Computed values

Sn2WO5 (P21/c)
functional: r²SCAN+rVV10
ΔE_f: -1.89 eV atom⁻¹

BaPd (Cmcm)
functional: DFT (r2SCAN)
ΔE_f: -0.58 eV atom⁻¹

NaNi2IO6 (R-3)
functional: r²SCAN+U
ΔE_f: -1.07 eV atom⁻¹

B2 ScMg (Pm-3m)
functional: DFT (r2SCAN)
ΔE_f: -0.04 eV atom⁻¹

A15 Mo3Ga
functional: DFT (r2SCAN)
ΔE_f: -0.19 eV atom⁻¹
observed: formation enthalpy -66.4 kJ/mol, or -0.172 eV/atom (powder, high-temperature direct synthesis calorimetry)

AgTa2Te4 (Pm)
functional: DFT (r2SCAN)
ΔE_f: -0.34 eV atom⁻¹

Nb4As3 (Cmcm)
functional: r²SCAN+rVV10
ΔE_f: -0.72 eV atom⁻¹

TiV2Mo3B4 (Amm2)
functional: DFT (r2SCAN)
ΔE_f: -0.71 eV atom⁻¹

CaGeN2 (I-42d)
functional: r²SCAN+rVV10
ΔE_f: -0.87 eV atom⁻¹

Nb3Mo3AlSn (R3)
functional: DFT (r2SCAN)
ΔE_f: -0.21 eV atom⁻¹

Sr2ZnIn3 (Cm)
functional: DFT (r2SCAN)
ΔE_f: -0.54 eV atom⁻¹

Ti6Al2C (Fm-3m)
functional: DFT (r2SCAN)
ΔE_f: -0.45 eV atom⁻¹

neodymium orthoferrite (NdFeO3)
functional: DFT (r2SCAN)
ΔE_f: -2.76 eV atom⁻¹
observed: formation enthalpy -1362 kJ/mol (298.15 K)

Sr-gehlenite (Sr2Al2SiO7) (Cmm2)
functional: DFT (r2SCAN)
ΔE_f: -3.31 eV atom⁻¹
observed: Sr2Al2SiO7 (P-421m): formation enthalpy -941.83 kcal/mol (298 K)

MgZnPtO4 (Imma)
functional: DFT (r2SCAN)
ΔE_f: -1.65 eV atom⁻¹

Sc3ZrO (P4/mmm)
functional: r²SCAN+rVV10
ΔE_f: -1.21 eV atom⁻¹

tetragonal Zn2TiO4
functional: DFT (r2SCAN)
ΔE_f: -2.36 eV atom⁻¹
observed: formation enthalpy -1649.8 kJ/mol, or -2.4427 eV/atom (tetragonal, 298 K)

K2AgVSe4 (Fddd)
functional: DFT (r2SCAN)
ΔE_f: -1.01 eV atom⁻¹

Pb5ZrTi4O15 (Cmm2)
functional: DFT (r2SCAN)
ΔE_f: -2.57 eV atom⁻¹

Sr2ScO3 (Immm)
functional: DFT (r2SCAN)
ΔE_f: -2.91 eV atom⁻¹

Cu2CdGeTe3Se (Cm)
functional: r²SCAN+rVV10
ΔE_f: -0.24 eV atom⁻¹

VCoAs (Pnma)
functional: DFT (PBEsol)
ΔE_f: -0.49 eV atom⁻¹

AlSiTe (P-3m1)
functional: DFT (r2SCAN)
ΔE_f: -0.31 eV atom⁻¹

spinel MgIn2O4
functional: r²SCAN+U
ΔE_f: -2.22 eV atom⁻¹

CdGa4Sb4Se (Imm2)
functional: rev-vdW-DF2
ΔE_f: -0.20 eV atom⁻¹

K2Mg3SiP4 (Ibam)
functional: DFT (r2SCAN)
ΔE_f: -0.71 eV atom⁻¹

MgRuF6 (R-3)
functional: DFT (r2SCAN)
ΔE_f: -2.68 eV atom⁻¹

Fe6Ge2B (P-62m)
functional: DFT (r2SCAN)
ΔE_f: -0.10 eV atom⁻¹

MnOs (Pmma)
functional: DFT (r2SCAN)
ΔE_f: -0.06 eV atom⁻¹

DyMg5Bi4 (P-3m1)
functional: DFT (r2SCAN)
ΔE_f: -0.42 eV atom⁻¹

Zr3SnO8 (P1)
functional: DFT (r2SCAN)
ΔE_f: -3.24 eV atom⁻¹

Mn3(AsO4)2 (P21/c)
functional: r²SCAN+U
ΔE_f: -1.82 eV atom⁻¹
observed: Mn3(AsO4)2 (phase not stated): formation enthalpy -2366.3 kJ/mol (single crystal, 298.15 K)